Calculated properties

## rock-salt CrC, -1.6% biaxial strain in the (110) plane
SOGGA results
density of states within about 0.2 eV of the Fermi level: 1.007 states/eV per atom
mean Fermi velocity: 3.191 10⁵ m/s
spin polarisation near the Fermi level: 16.78 %
largest spin moment on one atom: 0.265 μB
energy relative to the unstrained cell: 8.157 meV/atom
mean in-plane stress, positive in tension: -9.777 GPa

## BaAu4ZnIn [I-4m2]
DFT-PBEsol results
elastic constant C33: 147.7 GPa
elastic constant C44: 19.32 GPa
Poisson's ratio (Hill average): 0.369
longitudinal speed of sound in a polycrystal: 3.092 km/s
transverse speed of sound in a polycrystal: 1.409 km/s
elastic Debye temperature: 172.8 K

## BAl3P3Sb [Amm2]
SOGGA results
remark: without LO-TO splitting
highest zone-center phonon: 620 cm-1

## ZrNi₂Si₂ [I4/mmm, #139]
DFT (r2SCAN) results
density of states within about 0.2 eV of the Fermi level: 0.547 states/eV per atom

## TiCoNiAl [Pmmm]
HLE17 results
density of states within about 0.2 eV of the Fermi level: 0.788 states/eV per atom
mean Fermi velocity: 3.303 10⁵ m/s

## Sn₄GePb₃ [Pmm2, #25]
PET-OMat-S (machine-learned potential) results
bulk modulus: 32 GPa

## TaSe2 [R-3m]
revTPSS results
density of states within about 0.2 eV of the Fermi level: 0.544 states/eV per atom
mean Fermi velocity: 4.954 10⁵ m/s

## TaS [I4₁md, #109]
HSE03 results
remark: without LO-TO splitting
highest zone-center phonon: 393 cm-1

## CaAg3Ga2 [Cmmm], +2% biaxial strain in the (001) plane
DFT (r2SCAN) results
remark: without LO-TO splitting
highest zone-center phonon: 205 cm-1

## Al2B2As3P [Pm]
PBE0 results
remark: doubtful: it includes the strain energy of another functional's geometry
energy of mixing from AlBP2 and AlBAs2 in the Pmn21 structure: 31.65 meV/atom

## Zn₂PN₃ [Cmc2₁, #36], +2% uniaxial strain along [100]
PET-OMat-S (machine-learned potential) results
volume: 10.9 Å³/atom

## CaMgAgAuZn [C222₁, #20]
DFT-PBEsol results
lowest optical phonon at the zone centre (negative if imaginary): 29.77 cm⁻¹

## Mg₄SSe₂Te [P4̄m2, #115], -1.6% uniaxial strain along [110]
DFT (LDA) results
calculated smallest direct gap: 1.892 eV

## SrCaPtZn [F4̄3m, #216]
DFT-PBEsol results
bulk modulus: 50 GPa

## MgCu₄In [F4̄3m, #216]
hybrid DFT (HSE06) results
density of states within about 0.2 eV of the Fermi level: 0.389 states/eV per atom

## Mg₃Zn₂Te₅ [I4̄m2, #119]
PET-MAD-S 1.6 (machine-learned potential) results
remark: without LO-TO splitting
highest zone-center phonon: 306 cm-1

## InTaSe₄ [P2/c, #13], +2% uniaxial strain along [100]
DFT-PBEsol results
volume: 24.3 Å³/atom

## BaSeI [Immm, #71]
r²SCAN0 results
calculated smallest direct gap: 3.979 eV

## AlGa3TiO8 [Cm], at 10 GPa
OFR2 results
calculated smallest direct gap: 2.881 eV

## LiIn₂NbO₆ [R3, #146]
mTASK results
calculated smallest direct gap: 4.594 eV

## MgGeZn₂O₄ [Pmm2, #25]
r²SCAN+rVV10 results
remark: doubtful
hole mass (harmonic mean over directions): 2.008 m_e

## Ni2SiO4 [Fd-3m], +3% biaxial strain in the (111) plane, other dimensions held
TASK results
calculated band gap: 2.05 eV

## Si-III
DFT-PBEsol results
bulk modulus: 90 GPa
lab value: bulk modulus = 117 GPa (Si-III (bc8), pressure derivative fixed at 5, compression)

## AuAlS₂ [C2/c, #15]
PET-OMat-S (machine-learned potential) results
remark: without LO-TO splitting
highest zone-center phonon: 433 cm-1

## SrSb₂Sc₂O₇ [R32, #155]
DFT-PBEsol results
elastic constant C13: 18.86 GPa
elastic constant C33: 43.59 GPa
elastic constant C44: 7.40 GPa
Poisson's ratio (Hill average): 0.353
longitudinal speed of sound in a polycrystal: 3.809 km/s
transverse speed of sound in a polycrystal: 1.817 km/s

## TiZnB [P3̄m1, #164]
r²SCAN+rVV10 results
formation energy: -0.59 eV/atom

## WNb₄ [C2/m, #12]
hybrid DFT (HSE06) results
formation energy: -0.01 eV/atom

## LaTaO4 [Cmc21], +1.5% biaxial strain in the (100) plane
hybrid DFT (HSE06) results
calculated smallest direct gap: 5.352 eV
energy relative to the unstrained cell: 4.129 meV/atom
mean in-plane stress, positive in tension: 3.153 GPa

## MgZr₃Cu₂NiAl₂ [Amm2, #38]
hybrid DFT (HSE06) results
calculated band gap: 0.00 eV

## CuAg₂C₃N₃Se₃ [Cm, #8]
DFT (LDA) results
hole mass (harmonic mean over directions): 0.461 m_e

## Hf₄NiAl [I422, #97]
DFT-PBEsol results
elastic constant C33: 164.3 GPa
elastic constant C44: 18.79 GPa
Poisson's ratio (Hill average): 0.413
longitudinal speed of sound in a polycrystal: 3.642 km/s
transverse speed of sound in a polycrystal: 1.403 km/s
elastic Debye temperature: 179.4 K

## In₃AlP₄ [Pm, #6]
GW (G₀W₀@HSE06) results
calculated band gap: 2.16 eV
lab value: In3AlP4 (alloy, P63mc): band gap = 2.05 eV (nanostructure, 300 K, cathodoluminescence)